Computed values

Calculations on LiRuIn2 (Fm-3m) with RPBE yield a lattice constant a of 6.584 Å. Experimentally, it has a = 6.439 Å (diffraction).
Calculations on HfO2 (polar orthorhombic Pca2₁) doped with Ba on 3.12% of the cation sublattice and charge-balanced by vacancies on 1.56% of O sites (stress-free, one quasi-random Hf31BaO63 cell) with DFT-LDA (remark: not checked against measurements) yield a lattice constant a of 5.202 Å, a lattice constant b of 4.979 Å and a lattice constant c of 5.023 Å.